DFT results

Sr3GeTe4 (space group Pmn21)
functional: HSE06
calculated band gap: 2.20 eV

tetragonal Ti₂CrNiRh₂Al₂ (space group No. 115)
functional: r²SCAN
ρλ figure of merit along the worst transport axis: 20.2 ×10⁻¹⁶ Ω m²
transport spin polarization: 20 %

monoclinic C₁₂H₂₁NO₂ (space group No. 9)
functional: r2SCAN+rVV10 shifted to the HSE06 gap
E_onset (direct absorption, α = 1/μm): 7.35 eV
calculated energy difference ΔE (absorption onset minus band gap): 0.14 eV
E_onset (direct absorption, α = 10/μm): 7.50 eV
optical absorption coefficient for vertical transitions at a wavelength of 589 nm: 0.00 per μm
theoretical maximum power conversion efficiency of a 0.5 μm thick solar cell from direct absorption: 0.0 %

LaPd2Al (space group R-3m)
functional: r²SCAN
bulk modulus B_0: 90 GPa

orthorhombic tricopper silicide (space group No. 47)
functional: r²SCAN
real part of the relative permittivity at 633 nm: -12
dielectric loss factor ε″ at 633 nm wavelength: 15

monoclinic K₃AuSe₁₃ (space group No. 13)
functional: r2SCAN+rVV10
average volume per atom: 28.7 Å^3/atom
observed: volume = 29.25 Å³/atom (diffraction)

rhombohedral Rh₂Sn₃S₃ (space group No. 148)
functional: r²SCAN
ΔE_f: -0.64 eV per atom

hexagonal BaPt₂In (space group No. 194)
functional: r²SCAN
n(Ba 5p) per atom summed over filled states: 6.0
barium 5p band centre (filled states only, Fermi level at zero): -13.63 eV
n(Pt 5d) per atom summed over filled states: 9.2
platinum 5d band centre (filled states only, Fermi level at zero): -2.81 eV
n(In 5s) per atom summed over filled states: 1.3
indium 5s band centre (filled states only, Fermi level at zero): -6.18 eV

tetragonal Ca₄MgAg₅ (space group No. 123)
functional: r²SCAN
color coordinate L*: 89
a*: -2
CIELAB b*: 7
chroma C*: 7

tetragonal Hf₂GaSb₃ (space group No. 115)
functional: r²SCAN
average volume per atom: 22.1 Å^3/atom

monoclinic Sc₂Ti₄Sn₃N₃ (space group No. 15)
functional: r²SCAN
mean atoms-in-molecules (AIM) basin volume for Sc: 10.2 Å^3
mean atoms-in-molecules (AIM) basin volume for Ti: 10.4 Å^3
mean atoms-in-molecules (AIM) basin volume for Sn: 27.0 Å^3
mean atoms-in-molecules (AIM) basin volume for N: 13.0 Å^3

tetragonal Hf₄ON (space group No. 109)
functional: r²SCAN
interband part of Im ε(ω) at a photon energy of 0.5 eV: 37
interband part of Im ε(ω) at a photon energy of 0.75 eV: 26
interband part of Im ε(ω) at a photon energy of 1 eV: 21
interband part of Im ε(ω) at a photon energy of 1.25 eV: 20
interband part of Im ε(ω) at a photon energy of 1.5 eV: 16
interband part of Im ε(ω) at a photon energy of 2 eV: 12

ScPt3Al2 (space group P63/mmc)
functional: r²SCAN
reflectance at 450 nm: 43 %
reflectance at 550 nm: 41 %
reflectance at 633 nm: 46 %
reflectance at 650 nm: 47 %

monoclinic La₂Cr₂C₃ (space group No. 12)
functional: r²SCAN
C46: 13.0 GPa

hexagonal HfFe₃Ge₂ (space group No. 194)
functional: r²SCAN
real part of the relative permittivity at 633 nm: -3.7
dielectric loss factor ε″ at 633 nm wavelength: 22

rhombohedral Li₈CeS₆ (space group No. 148)
functional: r²SCAN
cerium electric field gradient (V_zz): -1.27 ×10²¹ V/m²
η of the EFG at Ce: 0.00
sulfur electric field gradient (V_zz): -0.82 ×10²¹ V/m²
η of the EFG at S: 0.45
S quadrupolar coupling constant C_Q (absolute value): 1.37 MHz
highest S NQR frequency: 0.709 MHz